DFT results

DFT-r2SCAN run on TaV4C5 (I4/m) finished: mean atomic volume = 9 A^3/atom
DFT-r2SCAN run on NASICON-type NaTi2(AsO4)3 finished: mean atomic volume = 14 A^3/atom
r2SCAN+rVV10 run on Ba2 Bi1 Br1 (R-3m, #166) finished: mean atomic volume = 42 A^3/atom
r2SCAN+rVV10 run on Hg1 Pt3 Tl2 (P6/mmm, #191) finished: mean atomic volume = 21 A^3/atom
DFT-r2SCAN run on Au2 La1 Si2 (I4/mmm, #139) finished: mean atomic volume = 20 A^3/atom [experiment: volume = 19.15 Å³/atom (diffraction)]
vdW-DF-cx run on Cl3 H1 Li2 (R-3m, #166) finished: mean atomic volume = 17 A^3/atom
r2SCAN+rVV10 run on Hg2 I2 Te2 Zn1 (P1, #1) finished: mean atomic volume = 35 A^3/atom
rev-vdW-DF2 run on Br2 Cl2 Ge1 Pb1 (P21, #4) finished: mean atomic volume = 28 A^3/atom
DFT-r2SCAN run on Ce1 Rh1 Ru1 (Imma, #74) finished: mean atomic volume = 18 A^3/atom
DFT-r2SCAN run on O3 W1 (R-3c, #167) finished: mean atomic volume = 13 A^3/atom [experiment: O3 W1 (P21/c): volume = 13.22 Å³/atom (diffraction)]
DFT-r2SCAN run on Ag1 As1 Mo1 O6 (P3, #143) finished: mean atomic volume = 12 A^3/atom
DFT-r2SCAN run on O1 Pd2 (Pn-3m, #224) finished: mean atomic volume = 15 A^3/atom